First-principles data

Calculations on tetragonal CrZr₄CN₄ [I4mm, #107] with r2SCAN yield a net moment of 0.31 μB per atom.

Calculations on Ta2Cd [I4/mmm] with HSE06 yield an elastic constant C44 of 114.8 GPa.

Calculations on tetragonal NiCr [P4/mmm, #123] with LDA yield a density of states within about 0.4 eV of the Fermi level of 1.243 states/eV per atom, a largest spin moment on one atom of 0.290 μB, a magnetocrystalline anisotropy (positive for an easy axis) of 0.002 meV/atom, a magnetocrystalline anisotropy per volume (positive for an easy axis) of 0.030 MJ/m³ and an orbital moment of the most magnetic element of -0.001 μB.

Calculations on orthorhombic Fe₂AgSbTe₄ [Aem2, #39] ((001) biaxial strain, ε = +1.2%) with PBEsol yield a longest distance from Fe to its first shell of neighbours of 2.550 Å and a strain normal to the (001) plane of -1.820 %.

Calculations on rhombohedral CsRb₄H₅ [R-3m, #166] with HSE06 yield a computed band gap of 3.68 eV.

With r²SCAN+rVV10, we obtain for C8H7BrO2Ru [P-1] (remark: doubtful) a mean electron mass of 2.48 electron masses.

With PBEsol, we obtain for triclinic C₁₄H₁₈Br₂At₂N₂ [P-1, #2] (remark: doubtful) a mean electron mass of 3.63 electron masses.

With M06-2X, we obtain for monoclinic SnFeLaBaO₆ [Pc, #7] (ferromagnetic) a largest spin moment on one atom of 4.384 μB.

With PBEsol, we obtain for hexagonal Ni₂Pd₃Ba [P6/mmm, #191] a density of 9.315 g/cm³, a mean distance to the nearest neighbour of 2.638 Å, a lattice constant a of 5.450 Å, a lattice constant c of 3.978 Å and a mean distance from the Pd site to its 8 nearest neighbours of 2.630 Å.

With rev-vdW-DF2, we obtain for monoclinic C₁₀F₈ [P2₁/c, #14] (+0.8% [010] uniaxial strain) (remark: doubtful) a mean electron mass of 6.79 electron masses.

With LDA, we obtain for orthorhombic NiMgPI [Pmm2, #25] a volume of 23.5 Å³ per atom.

Calculations on monoclinic BeGePSb [Cc, #9] with HSE06 yield a volume of 20.9 Å³ per atom.

Calculations on La2FeAlO6 [C2/m] (+3% biaxial strain in the (001) plane) with r2SCAN (remark: doubtful) yield a mean electron mass of 2.58 electron masses.

Calculations on rhombohedral AlIn₆N₃As₄ [R3m, #160] with PBEsol yield a volume of 17.4 Å³ per atom.

Calculations on CuTiS3 [P21/m] with r²SCAN+rVV10 yield a mean distance from the Ti site to its 4 nearest neighbours of 2.329 Å.

In the lab, unstrained Ni (Fm-3m) shows an ordered moment of 0.62 μB (for Ni, neutron scattering). With PBEsol, we obtain for nickel (-0.75% [111] uniaxial strain) a density of states within about 0.2 eV of the Fermi level of 1.677 states/eV per atom, a mean Fermi velocity of 2.807 10⁵ m/s, a spin polarisation near the Fermi level of -79.92 %, a largest spin moment on one atom of 0.601 μB, an energy relative to the unstrained cell of 0.674 meV/atom and a uniaxial stress, positive in tension of -2.693 GPa.